Computed values

[hybrid DFT (HSE06)] Cs₂CdSnTeSe₃ [P2₁]: volume = 36.3 Å3/atom
[EAM (force field)] hcp Al [P6₃/mmc]: volume = 17.0 Å3/atom; vs experiment: Al (Fm-3m): volume = 16.60 Å³/atom (diffraction)
[DFT (r2SCAN)] NaTe [P6₃/mmc], external pressure of 0.5 GPa (remark: doubtful: the cell's symmetry or starting geometry may have kept it from a lower structure): volume = 31.4 Å3/atom
[DFT-PBEsol] YC [Cmcm]: volume = 15.6 Å3/atom
[PET-OMat-S (machine-learned potential)] Dy₄SiSe₃ [I4/mmm]: volume = 24.2 Å3/atom
[DFT-PBEsol] Hf₅WCo₄ [P4/mmm]: volume = 15.7 Å3/atom
[DFT (r2SCAN)] Mn₃Si [Pm3̄n], external pressure of 2 GPa (remark: doubtful): volume = 11.2 Å3/atom; vs experiment: Mn3Si (Fm-3m) at ambient pressure: volume = 11.71 Å³/atom (diffraction)
[MACE-MPA-0 (machine-learned potential)] SrCuS₂ [Cmcm]: volume = 23.4 Å3/atom
[rev-vdW-DF2] InBN₂ [P6̄m2]: volume = 15.2 Å3/atom
[DFT (r2SCAN)] Mn₂SeTe [Pmmn] (remark: not the ground state): volume = 22.9 Å3/atom
[DFT (LDA)] K₃Na₂AuO₂Te [P4̄m2], +2% (001) biaxial strain: volume = 25.7 Å3/atom
[SevenNet-0 (machine-learned potential)] OsAl₂B₂ [P4/mbm]: volume = 10.4 Å3/atom